crystal  space group  case  theory  calculated Eg (direct) [eV]  expt.
GaAlAsSb  P3m1  (11-20) surface, 6.3 Å film  HSEsol  1.465  -
hawleyite (cadmium(II) sulfide)  -  (110)-oriented surface, 12.5-Å-thick slab  PBE0@PBE  3.149  bulk CdS (sphalerite, F-43m): band gap = 2.42 eV (298 K)
(110)-oriented zinc-blende boron phosphide surface  #216  6.4-Å-thick slab  PBEsol  1.479  BP (F-43m): smallest direct gap = 4.25 eV (film, photo- and electroreflectance)
beta-GaS  P63/mmc  sheet, 1 layer  PBE  2.772  bulk GaS (hexagonal, P63/mmc): smallest direct gap = 3.05 eV
(11-20)-oriented wurtzite aluminum nitride surface  #186  4.7-Å-thick slab  PBE0@PBE  3.937  bulk AlN (2H wurtzite, P63mc): band gap = 6.3 eV (direct)
RbO3Br  R3m  -  PBEsol  3.809  -
(010)-oriented orthorhombic cadmium diphosphide surface  -  5.5-Å-thick slab  HSE06@PBE  1.569  bulk CdP2 (P43212): band gap = 2.02 eV (single crystal, 293 K)
(110)-oriented zinc-blende cadmium selenide surface  #216  10.9-Å-thick slab  PBE  1.208  bulk CdSe (sphalerite, F-43m): band gap = 1.7 eV (300 K, direct)
rock-salt YN  Fm-3m  -  GLLB-SC  1.968  smallest direct gap = 1.45 eV (powder, optical absorption edge)
HfS2  P63mc  -  HSE06  2.747  -
(101)-oriented ordered Na2S0.5Se0.5 surface  #123  11.5-Å-thick slab  PBEsol  2.197  -
(110)-oriented cubic gallium(III) phosphide surface  -  11.5-Å-thick slab  HSE06@PBE  2.440  bulk GaP (F-43m): smallest direct gap = 2.88 eV (0 K)